* Ag2PbAsI (P3m1), -0.75% biaxial strain in the (0001) plane: MACE-MPA-0 (machine-learned potential) energy relative to the unstrained cell 0.501 meV/atom, mean in-plane stress, positive in tension -0.367 GPa
* rock-salt lithium chloride: GGA-PBEsol Poisson's ratio (Hill average) 0.224, longitudinal speed of sound in a polycrystal 5.556 km/s, transverse speed of sound in a polycrystal 3.313 km/s, elastic Debye temperature 431.5 K; vs experimental value: Poisson's ratio = 0.245 (298 K), longitudinal speed of sound = 5.273 km/s (rock salt, 295 K, Hill average of single-crystal constants, ultrasonic pulse), transverse speed of sound = 3.058 km/s (298 K), Debye temperature = 422 K
* Hf5WN6 (P4/mmm, no. 123): SCAN density of states within about 0.4 eV of the Fermi level 0.355 states/eV per atom
* Hf4Al2CN (P-3m1, no. 164), under biaxial strain of +1% in the (0001) plane: r²SCAN density of states within about 0.2 eV of the Fermi level 0.335 states/eV per atom
* CoNi (Fd-3m): r²SCAN+rVV10 density of states within about 0.4 eV of the Fermi level 0.965 states/eV per atom, spin polarisation near the Fermi level -75.42 %, largest spin moment on one atom 1.877 μB; vs experimental value: CoNi (Fm-3m): ordered moment = 1.8 μB (for Co, neutron diffraction)
* RbZn4As3 (P4/mmm), +1.5% biaxial strain in the (001) plane, other dimensions held: GGA-PBE lowest optical phonon at the zone centre (negative if imaginary) 29.75 cm⁻¹
* sillimanite (Al2SiO5) (Pnma, no. 62), under biaxial strain of +1.5% in the (100) plane: GGA-PBEsol volume 10.6 Å³/atom; vs experimental value: unstrained Al2SiO5 (Pnma): volume = 10.35 Å³/atom (diffraction)
* PbSi7C8 (P3m1), at 12 GPa: DFT-LDA volume 10.5 Å³/atom
* PdNiSi2 (Pmn21): MACE-MPA-0 (machine-learned potential) (remark: without LO-TO splitting) highest zone-center phonon frequency 380 cm-1
* Co4GeSi3 (P21): DFT-LDA (remark: doubtful: it includes the strain energy of another functional's geometry) formation energy -0.64 eV/atom
* WRe (Cmmm, no. 65), under biaxial strain of +1% in the (100) plane: EAM (force field) volume 14.8 Å³/atom
* VWSi4 (C2/m, no. 12), under uniaxial strain of +1% in the [010] direction: r²SCAN longest distance from W to its first shell of neighbours 2.614 Å, mean transverse strain -0.271 %
* GePbC2 (P-6m2): rev-vdW-DF2 volume 18.2 Å³/atom
* KLaTi2O6 (P4/mmm, no. 123): GGA-PBEsol energy relative to the Pmm2 order 20.26 meV/atom
* MnGa2Se4 (I-42m), -2.4% biaxial strain in the (001) plane: GGA-PBE lattice constant a 5.400 Å, lattice constant c 11.94 Å, density 4.868 g/cm³, mean distance to the nearest neighbour 2.461 Å, shortest distance from Ga to its first shell of neighbours 2.452 Å, longest distance from Ga to its first shell of neighbours 2.452 Å
* VSi3 (Pm-3n, no. 223), constrained to the VGe3 lattice: GGA-PBEsol mean distance to the nearest neighbour 2.584 Å, mean distance from the Si site to its 14 nearest neighbours 2.916 Å